1. α-alane (AlH3), (11-20)-oriented surface, t_film = 9.0 Å: PBEsol+D3(BJ) electron affinity 4.65 eV
2. ZnGa2S4, (101) film, about 9 Å thick (on the ordered crystal's own axes): HSE06@PBE calculated energy gap 3.22 eV
3. PbFeRu2 in Fm-3m, #225, (110)-oriented surface, t_film = 8.8 Å: DFT (PBE) electronic density of states near the Fermi level (within about 0.2 eV) 1.169 states/eV per atom, spin polarization near the Fermi level 25.76 %, maximum local spin moment 3.151 μ_B
4. Cu3InO2 in P2, #3, (100)-oriented surface, t_film = 4.6 Å: DFT (PBE) avg. NN distance r_NN 1.922 Å, z_max − z_min of the slab's atomic positions 3.022 Å, smallest interatomic separation 1.825 Å
5. VTiO4 in I-4m2, #119: DFT (PBEsol) (remark: doubtful: it includes the strain energy of another functional's geometry) E_f -2.77 eV/atom
6. Al2B3N5 in Cm, #8, zinc substituting for aluminum (ZnAl) (site 1 of 2), substituted fraction x = 1/6: hybrid DFT (HSE06) calculated widest band gap in the vicinity of the Fermi level 3.892 eV, calculated energy gap between occupied and unoccupied states 0.000 eV
7. Ge4SeS3, 2D slab: DFT (r2SCAN) (remark: doubtful: it includes the strain energy of another functional's geometry) E_f -0.14 eV/atom
8. NiCoSr2O5 in P4/mmm, #123: TPSS net magnetization 0.45 μB per atom
9. Al4Ba in I4/mmm, #139, (100)-oriented surface, t_film = 9.1 Å: DFT (PBE) E_surf 0.78 J/m^2
10. CdNi2Br6 in C2/m, sheet, 1 layer: rev-vdW-DF2 maximum local spin moment 1.353 μ_B
11. Ni3CoSi4 in Pm, #6, neutral nickel vacancy defect (VNi) (site 2 of 3), relative to the pure elements, supercell of 32 atoms: DFT (PBEsol) defect formation enthalpy ΔH_f 2.08 eV
12. Zr2HfSe6 in P-1, #2, tantalum substituting for hafnium (TaHf), substituted fraction x = 1/4: PBE+D3(BJ) (remark: doubtful) substitution energy 1.81 eV
13. SnSi2 in P3m1, #156, (11-20)-oriented surface, 6.2 Å film with H-terminated surfaces: DFT (PBEsol) surface formation energy with respect to the bulk and H2 molecules 0.178 J/m^2
14. WGeSi in I4mm, #107, (100)-oriented surface, t_film = 9.8 Å: optB88-vdW (remark: doubtful: it includes the strain energy of another functional's geometry) E_surf 2.23 J/m^2
15. GaAlP2 in P3m1, #156, (11-20)-oriented surface, t_film = 3.9 Å: PET-OMat-S (machine-learned potential) E_surf 0.62 J/m^2
16. V6HgGe in Pm-3: DFT (PBEsol) maximum local spin moment 0.058 μ_B
17. Y4Sb2S3 in P-6m2, #187: DFT (PBEsol) atomic volume 26.5 Å³ per atom
18. NbCrS4, 2D slab: DFT (PBEsol) electronic density of states near the Fermi level (within about 0.4 eV) 0.474 states/eV per atom, spin polarization near the Fermi level 21.79 %, maximum local spin moment 2.108 μ_B
19. RhTe2 in Pa-3, neutral Rh-on-Te antisite, 24-atom cell, Te-rich: DFT (r2SCAN) defect formation enthalpy ΔH_f 3.17 eV
20. Ge2N2O in Cmc21: PBE+D3(BJ) calculated direct band gap 2.687 eV
21. SnZrSr2O6 in P4/mbm, #127, (100)-oriented surface, t_film = 5.8 Å: DFT (PBE) E_surf 0.88 J/m^2
22. FeLiP in P4/nmm, #129, (100)-oriented surface, t_film = 5.5 Å: r²SCAN+rVV10 (remark: doubtful) vacuum work function 4.40 eV
23. Ge4Te3Se, Sb substituting for Te (site 2 of 2) in a sheet, 8.33% Sb: DFT (PBE) maximum local spin moment 0.077 μ_B
24. TaPbSe2 in P-6m2: DFT (PBE) atomic volume 24.9 Å³ per atom [measured: volume 23.96 Å³/atom (diffraction)]
25. Cd2AsBr in R3m, #160, 2D slab, 1 monolayer: PBE+D3(BJ) E_f -0.24 eV/atom
26. SrBa3 in Fm-3m, #225, (110)-oriented surface, t_film = 13.7 Å: DFT (PBE) vacuum work function 2.45 eV
27. Ta4NbVN6 in P3: DFT (r2SCAN) electronic density of states near the Fermi level (within about 0.4 eV) 0.165 states/eV per atom, formation energy referenced to the P-6 phases of Ta5VN6 and Nb5VN6 -3.117 meV per atom
28. SnGeSi4 in Cm, #8, (010)-oriented surface, 6.0 Å film with H-terminated surfaces: WC (remark: doubtful: it includes the strain energy of another functional's geometry) surface formation energy with respect to the bulk and H2 molecules 0.143 J/m^2
29. ZnCd2Te3 in P3m1, #156, (11-20)-oriented surface, t_film = 9.2 Å: PW91 E_vac − E_VBM 5.36 eV
30. In5P2AsSb2 in R3m, #160, (11-20)-oriented surface, t_film = 4.4 Å: DFT (r2SCAN) calculated energy gap 1.74 eV
31. WSeTe, neutral Se-on-Te antisite in a sheet, under +1.2% of biaxial strain in its plane, 36-atom cell: DFT (PBEsol) (remark: doubtful) E_vac − E_VBM 5.36 eV
32. InAlSc2N4 in Cm, #8, (010)-oriented surface, t_film = 4.7 Å: MACE-MPA-0 (machine-learned potential) E_surf 1.94 J/m^2